{"compound": "Na3Ca2TaSe6", "space_group": "C2/m", "method": "r²SCAN+rVV10", "volume [Å³/atom]": 24.2}
{"compound": "Cs3Ga2F9", "space_group": "P63/mmc", "method": "r2SCAN", "volume [Å³/atom]": 18.1, "expt.": "Cs3Ga2F9 (P63cm): volume 18.22 Å³/atom (diffraction)"}
{"compound": "La₂SrSi₂", "space_group": "P4/mbm", "method": "r2SCAN", "volume [Å³/atom]": 29.1}
{"compound": "CrPdAs", "space_group": "Pnma", "method": "r2SCAN", "volume [Å³/atom]": 15.5}
{"compound": "MnAcCsTe₃", "space_group": "P2₁/m", "method": "r²SCAN+rVV10", "volume [Å³/atom]": 42.6}
{"compound": "CrSrLi₂N₃", "space_group": "Pbca", "method": "r2SCAN", "volume [Å³/atom]": 12.4, "expt.": "volume 12.65 Å³/atom (diffraction)"}
{"compound": "NiZr₃Si₃", "space_group": "C2/m", "method": "r2SCAN", "volume [Å³/atom]": 16.5}
{"compound": "Al₃V₂", "space_group": "C2/m", "method": "r2SCAN", "volume [Å³/atom]": 14.3}
{"compound": "Li₅AtCl₄", "space_group": "P3m1", "method": "r2SCAN", "volume [Å³/atom]": 23.4}
{"compound": "Ti₂CrLi₂S₆", "space_group": "C2/m", "method": "r2SCAN", "volume [Å³/atom]": 17.4}
{"compound": "RbCuTiTe2Se", "space_group": "P21/m", "method": "r²SCAN+rVV10", "volume [Å³/atom]": 27.0}
{"compound": "HfCe₃Li₃Se₈", "space_group": "R3̄m", "method": "r²SCAN+rVV10", "volume [Å³/atom]": 25.6}
{"compound": "Zn₃Pt₄ScSr₂", "space_group": "P4̄m2", "method": "r2SCAN", "volume [Å³/atom]": 20.1}
{"compound": "Ti6C4Bi", "space_group": "Cmcm", "method": "r2SCAN", "volume [Å³/atom]": 12.8}
{"compound": "BaO₁₀", "space_group": "P4/mcc", "method": "r²SCAN+rVV10", "volume [Å³/atom]": 15.1}
{"compound": "alpha-AgMgSb", "method": "r2SCAN", "volume [Å³/atom]": 22.4, "expt.": "volume 22.27 Å³/atom (diffraction)"}
{"compound": "Ga₂Cu₂Sc", "space_group": "P4/nmm", "method": "r2SCAN", "volume [Å³/atom]": 15.6}
{"compound": "Mo₈W₃", "space_group": "C2/m", "method": "r2SCAN", "volume [Å³/atom]": 15.7}
{"compound": "Ni₄DySi", "space_group": "Cmmm", "method": "r2SCAN", "volume [Å³/atom]": 13.2}
{"compound": "W₂AcRbO₈", "space_group": "C2/m", "method": "r2SCAN", "volume [Å³/atom]": 15.4}
{"compound": "CdAc₂K₃O₆", "space_group": "C2/m", "method": "r2SCAN", "volume [Å³/atom]": 18.5}
{"compound": "C₂₆H₂₈Cl₂N₄O₂RuS₂", "space_group": "C2", "method": "r²SCAN+rVV10", "volume [Å³/atom]": 10.0}
{"compound": "Zn₂RhTi", "space_group": "F4̄3m", "method": "r2SCAN", "volume [Å³/atom]": 14.2}
{"compound": "C22H32CoN2O10", "space_group": "P1", "method": "r²SCAN+rVV10", "volume [Å³/atom]": 8.3}
{"compound": "Sn₂₅Pd₁₂Ce₄", "space_group": "Im3̄", "method": "r2SCAN", "volume [Å³/atom]": 23.1}
{"compound": "ZnRhNb₂", "space_group": "Pmmm", "method": "r2SCAN", "volume [Å³/atom]": 15.7}
{"compound": "GaHg₂NaF₈", "space_group": "P2/m", "method": "r2SCAN", "volume [Å³/atom]": 14.5}
{"compound": "Al₄Co₅Mg", "space_group": "P4/mmm", "method": "r2SCAN", "volume [Å³/atom]": 11.7}
{"compound": "Fr₃NaLi₂B₂O₆", "space_group": "P1̄", "method": "r2SCAN", "volume [Å³/atom]": 17.7}
{"compound": "Mn₃NaI₈", "space_group": "R3̄m", "method": "r²SCAN+U+rVV10", "volume [Å³/atom]": 34.0}
{"compound": "Ir₇ScCa₂P₃", "space_group": "Cm", "method": "r2SCAN", "volume [Å³/atom]": 16.1}
{"compound": "AuCuCa₂N", "space_group": "P2₁/m", "method": "r2SCAN", "volume [Å³/atom]": 19.6}